Simulation summary

Within hybrid DFT (HSE06), antifluorite Rb2S (space group Fm-3m) (+1.2% biaxial strain in the (110) plane) is found to have a calculated band gap of 2.97 eV.
trigonal ZnCdMgTe₃ (space group P3m1) was studied in DFT (PBEsol), where its hole mass (harmonic mean over directions) equals 0.230 m_e, its shear modulus (Hill average) equals 15.14 GPa, its Young's modulus (Hill average) equals 40.52 GPa, its elastic constant C11 equals 65.29 GPa and its elastic constant C12 equals 30.90 GPa.
rhombohedral PbGeSeTe (space group R3m) was studied in DFT (LDA), where its formation energy equals -0.28 eV per atom.
Within GW (G₀W₀@PBE), B1 lithium fluoride (at 5 GPa) is found to have a calculated smallest direct gap of 14.21 eV. Experiment gives LiF (NaCl structure, Fm-3m) at ambient pressure a band gap of 13.6 eV.
Within DFT (PBEsol), cubic W₃Nb (space group Pm3̄m) is found to have a volume of 16.5 Å³ per atom.
Within MACE-MPA-0 (machine-learned potential), SbGaNAs (space group Pmm2) (remark: doubtful: it relaxed to a cell whose proportions differ from the given one's by over 8%) is found to have a formation energy of 0.19 eV per atom.
Within revPBE+D3(BJ), Ca4S3O (space group Pm-3m) is found to have a mean electron effective mass of 0.43 electron masses.
L12 TiIr3 (space group Pm-3m) was studied in PET-OMAD-S (machine-learned potential), where its shear modulus (Hill average) equals 182.4 GPa, its Young's modulus (Hill average) equals 453.9 GPa, its elastic constant C11 equals 467.8 GPa, its elastic constant C12 equals 209.2 GPa, its elastic constant C44 equals 229.8 GPa and its Poisson's ratio (Hill average) equals 0.244.
SrMg3O4 (space group Pm-3m) was studied in PBE+D3(BJ), where its shear modulus (Hill average) equals 90.42 GPa, its Young's modulus (Hill average) equals 219.4 GPa, its Poisson's ratio (Hill average) equals 0.213, its longitudinal speed of sound in a polycrystal equals 7.962 km/s, its transverse speed of sound in a polycrystal equals 4.805 km/s and its elastic Debye temperature equals 692.8 K.
Within DFT (PBEsol), aurostibite (gold diantimonide) is found to have a density of states within about 0.4 eV of the Fermi level of 0.408 states/eV per atom, a shear modulus (Hill average) of 28.70 GPa, a Young's modulus (Hill average) of 77.61 GPa, an elastic constant C11 of 137.7 GPa, an elastic constant C12 of 62.17 GPa and an elastic constant C44 of 23.87 GPa.
Within PET-OMAD-S (machine-learned potential), tetragonal Al₅WTi₂ (space group P4/mmm) is found to have a shear modulus (Hill average) of 68.03 GPa, a Young's modulus (Hill average) of 172.5 GPa, an elastic constant C11 of 180.7 GPa, an elastic constant C12 of 120.5 GPa, an elastic constant C13 of 84.75 GPa and an elastic constant C33 of 177.4 GPa.
tetragonal AgCo₂Mo (space group P4/mmm) was studied in DFT (PBEsol), where its elastic Debye temperature equals 398.1 K.
Within PET-OMAD-S (machine-learned potential), B1 sodium bromide (at 2 GPa) is found to have a bulk modulus of 31 GPa. In the lab, NaBr (Fm-3m) at ambient pressure shows a bulk modulus of 19.9 GPa (298 K).
Within DFT (r2SCAN), wurtzite boron phosphide (at 8 GPa) is found to have a volume of 11.1 Å³ per atom. Experimentally, BP (F-43m) at ambient pressure has a volume of 11.77 Å³/atom (diffraction).
Within DFT (PBEsol), L12 Ni₃Ge is found to have a lowest optical phonon at the zone centre (negative if imaginary) of 171.5 cm⁻¹.
Within DFT (PBEsol), Sn4TeSe3 (space group Pm-3m) is found to have a volume of 27.5 Å³ per atom.